| formula | symmetry | system | expt. | functional | remark | result |
|---|---|---|---|---|---|---|
| rhombohedral BaHfB2O6 | No. 148 | - | - | r²SCAN | - | shear modulus 43 GPa; Young's modulus 113 GPa |
| orthorhombic HgRa | No. 63 | - | - | linear response in r2SCAN | - | electron-phonon coupling λ in r2SCAN 0.50 |
| CaMnBi2 | P4/nmm | - | volume = 28.05 Å³/atom (diffraction) | r2SCAN+rVV10 | - | volume 27.7 Å³ per atom |
| orthorhombic BaB2C16 | No. 65 | - | - | r²SCAN | - | magnetic moment 0.00 μB per atom |
| Co2Be9Si | P-4m2 | - | - | Meep, on r2SCAN with the gap of HSE06 | - | wire-grid extinction ratio at 365 nm 50.4 dB; wire-grid transmittance at 365 nm 59 % |
| tetragonal AlZnRu2Sc4 | No. 123 | (112) facet | - | r²SCAN | - | work function 3.80 eV |
| Al2MnO4 spinel | No. 227 | temperature: 300, grain: 20 | - | Boltzmann equation in r2SCAN+U | without scattering by spins | mean lattice thermal conductivity at 300 K by the Boltzmann equation in r2SCAN+U 18.78 W/(m K); lattice thermal conductivity in its worst direction at 300 K by the Boltzmann equation in r2SCAN+U 18.78 W/(m K); ratio of the best direction's lattice thermal conductivity to the worst's at 300 K by the Boltzmann equation in r2SCAN+U 1.00; mean lattice thermal conductivity in r2SCAN+U at 300 K in grains of 20 nm 6.5 W/(m K) |
| triclinic InO4N | No. 2 | carriers: electrons | - | HSE06 | - | least vertical distance from the electrons' band to the next, near its edge, in HSE06 1.39 eV; least vertical distance from the electrons' band to the next, near its edge, in HSE06, up to 5 eV 1.39 eV; limited density-of-states mass of the electrons in HSE06 0.65 mₑ |
| rhombohedral Ni2Pr2Ca | No. 166 | - | - | r²SCAN | 4f moments left out; the magnetic order is undecided | magnetic moment 0.00 μB per atom |
| MnAlSi | P4/nmm | - | - | r²SCAN | - | calculated band gap 0.90 eV |
| trigonal TiZnN2 | No. 156 | - | - | DD-RSH-CAM with spin-orbit coupling | - | calculated band gap 2.29 eV |
| triclinic MoPb3O6 | No. 2 | (10-2) facet | - | r²SCAN | - | surface energy 0.30 J/m² |
| hexagonal Al9Ni6MgTb2 | No. 191 | - | - | r²SCAN | - | phonon-limited resistivity at 300 K 17.9 μΩ cm |
| InAs3Te6 | Cm | - | - | HSEsol | - | formation energy -0.09 eV per atom |
| tetragonal InLaTe | No. 129 | - | - | r2SCAN+rVV10 | - | magnetic moment 0.00 μB per atom |
| hexagonal CrScS3 | No. 182 | - | - | r²SCAN | - | electrons' distance to the next band at their edge 0.70 eV; holes' least distance to the next band, among the states near their edge 0.12 eV; hole mass in the lightest direction 0.72 mₑ; hole mass in the heaviest direction 1.05 mₑ; distance from the holes' edge to the other spin's 0.00 eV; holes' distance to the next band at their edge 0.18 eV |